First-principles data

* monoclinic NbOCl3·H2O (P21/m, No. 11): r²SCAN r2SCAN high-frequency relative permittivity 3.12
* tetragonal Pb2ZrTiO6 (I4mm, No. 107): r²SCAN r2SCAN high-frequency relative permittivity 5.90 [experiment: PbZr0.5Ti0.5O3 (perovskite, P4mm): electronic permittivity 5.64 (film, spectroscopic ellipsometry)]
* Ga2SnI4 (C2/m): r²SCAN r2SCAN high-frequency relative permittivity 8.01
* monoclinic NaAlSeS (Cc, No. 9): r²SCAN r2SCAN high-frequency relative permittivity 4.05
* orthorhombic K2HgTiO4 (Amm2, No. 38): r²SCAN r2SCAN high-frequency relative permittivity 4.36
* PbBr2Cl2 (C2/m): r²SCAN r2SCAN high-frequency relative permittivity 4.54
* monoclinic Ga2BAs3O12 (C2, No. 5): r²SCAN r2SCAN high-frequency relative permittivity 2.64
* orthorhombic K2AgNbO4 (Amm2, No. 38): r²SCAN r2SCAN high-frequency relative permittivity 4.57